First-principles data

crystal & space group & system & functional & remark & result & expt. \\
\hline
Li$_2$BiNbO$_6$ & R$\bar{3}$, no. 148 & - & HSE06@PBE & - & calculated band gap 3.2 eV & - \\
CrPtTe$_2$ & P$\bar{3}$m1, no. 164 & - & WC & doubtful: it includes the strain energy of another functional's geometry & formation energy 0.0 eV/atom & - \\
α-MoTe$_2$ & - & neutral Te$_{\mathrm{Mo}}$, (0001)-oriented, in-plane biaxial strain of -2%, supercell size 24 atoms & rev-vdW-DF2 & - & mean outward shift of the defect site's first shell of neighbours 0.267 Å; largest shift of a host atom 0.587 Å & - \\
EuPtGa$_3$ & Fmm2, no. 42 & - & MACE-MPA-0 (machine-learned potential) & - & volume 20 Å³/atom & - \\
ordered Ge$_{0.125}$Si$_{0.875}$ & Pm, no. 6 & P$_{\mathrm{Ge}}$, 1-in-4 replacement & GGA-PBE & - & substitution energy 0.2 eV & - \\
AuI & P42/ncm & sheet, 3 layers & LDA & - & ionization potential 4.9 eV & - \\
WSSe & R3m, no. 160 & 2D sheet, 2L & PBE+D3(BJ) & - & hole mass (harmonic mean over directions) 0.987 m_e & - \\
IrO$_2$ & - & (001)-oriented film, thickness ≈ 10 Å, Si substituted for the outermost Ir & GGA-PBEsol & - & mean distance to the nearest neighbour 1.795 Å; height between the outermost atoms 7.821 Å; distance from a replaced site to the nearest atom of the rest of the film 1.654 Å & - \\
SnGe$_2$ & P$\bar{6}$m2, no. 187 & neutral Ge$_{\mathrm{i}}$, 36-atom simulation cell & GGA-PBE & - & largest shift of a host atom 0.070 Å & - \\
rutile MgF2 & P42/mnm & (001) surface, 6.0 Å film & PW91 & - & ionization potential 8.3 eV & - \\
ordered Si$_{0.75}$Ge$_{0.25}$O$_2$ & C2, no. 5 & neutral V$_{\mathrm{Si}}$ (site 1 of 2), 24-atom simulation cell & r²SCAN & - & net spin moment of the cell 4 μB & - \\
zinc-blende InSb & F$\bar{4}$3m, no. 216 & - & r²SCAN & - & lattice constant a 6.556 Å; density 5.578 g/cm³; mean distance to the nearest neighbour 2.839 Å; shortest distance between two atoms 2.839 Å & a = 6.48 Å (300 K), density 5.775 g/cm³ (298 K) \\
Cu$_3$In$_2$AlO$_6$ & C2/m, no. 12 & (100) face, 7.1 Å thick film & GGA-PBE & - & calculated smallest direct gap 0.192 eV & - \\
tetragonal perovskite KNbO$_3$ & - & Ba$_{\mathrm{K}}$, 1-in-8 replacement & LDA & doubtful: it includes the strain energy of another functional's geometry & substitution energy -2.7 eV & - \\
VRuO4 & P21/c & - & SevenNet-0 (machine-learned potential) & - & shear modulus (Hill average) 66.52 GPa; Young's modulus (Hill average) 183.7 GPa & - \\
RhCu$_2$ & I4/mmm, no. 139 & (001) face, 10.9 Å thick film & PW91 & - & density of states within about 0.2 eV of the Fermi level 1.149 states/eV per atom & - \\
GeSiCSn & R3m, no. 160 & Bi$_{\mathrm{Sn}}$, 1-in-7 replacement & PBE+D3(BJ) & doubtful: it includes the strain energy of another functional's geometry & substitution energy 1.5 eV & - \\
Al$_2$CS & R$\bar{3}$m, no. 166 & (11$\bar{2}$0) face, 4.8 Å thick film & GGA-PBE & - & mean distance to the nearest neighbour 2.044 Å; distance between the film's outermost nuclei 3.685 Å; shortest distance between two atoms 1.652 Å & - \\
Ni$_2$InSb & Pmn2$_1$, no. 31 & (100) face, 5.7 Å thick film & GGA-PBE & - & mean distance to the nearest neighbour 2.542 Å; distance between the film's outermost nuclei 4.198 Å; shortest distance between two atoms 2.485 Å & - \\
PtNi$_3$ & C2/m, no. 12 & - & LDA & - & magnetic moment 0.6 μB/atom & Ni0.75Pt0.25 (alloy): saturation moment per atom 0.44 μB \\
spinel Si$_3$N$_4$ & - & - & PET-OMat-S+D3(BJ) (machine-learned potential) & - & volume 8 Å³/atom & Si3N4 (P63/m): volume 10.40 Å³/atom (295 K, diffraction) \\
Li$_4$AuCuSb$_2$ & R3m, no. 160 & (11$\bar{2}$0) face, 9.0 Å thick film & LDA & - & ionization potential 3.4 eV & - \\
galena (PbS) & Fm-3m & (110) surface, 10.6 Å film & PET-OMat-S (machine-learned potential) & - & surface energy 0.5 J/m2 & - \\
SnHfO$_3$ & R$\bar{3}$, no. 148 & - & GGA-PBEsol & doubtful: it includes the strain energy of another functional's geometry & formation energy -2.6 eV/atom & - \\
GeSi$_2$C$_2$Sn & I$\bar{4}$m2, no. 119 & (100) face, 3.5 Å thick film & r²SCAN & - & ionization potential 4.1 eV & - \\
TiIrSi$_2$ & Pmn2$_1$, no. 31 & (100) face, 5.9 Å thick film & PW91 & - & work function 4.5 eV & - \\
Fe$_3$Co$_2$ & R$\bar{3}$m, no. 166 & (0001) face, 8.2 Å thick film & LDA & - & magnetic moment 2.2 μB/atom & - \\
FeSe & P4/nmm, no. 129 & 2D sheet, 4L & LDA & doubtful & work function 4.6 eV & FeSe (P4/nmm): work function 5.05 eV (on the (001) face, by laser photoemission, on a cleaved crystal) \\
ordered In$_{0.5}$Ga$_{0.5}$S & - & neutral V$_{\mathrm{Ga}}$ in a sheet, 36-atom simulation cell & HSE & doubtful & electron affinity 6.4 eV & - \\
Zr$_3$Ti$_4$NbN$_8$ & Pm, no. 6 & - & GGA-PBEsol & doubtful: it includes the strain energy of another functional's geometry & formation energy -1.8 eV/atom & - \\
LiAg & - & (10$\bar{1}$0)-oriented film, around 8 Å in thickness & WC & - & density of states within about 0.2 eV of the Fermi level 0.309 states/eV per atom & - \\
ordered Ga$_{1.5}$Al$_{0.5}$O$_3$ & R3, no. 146 & - & TPSS & - & volume 10 Å³/atom & - \\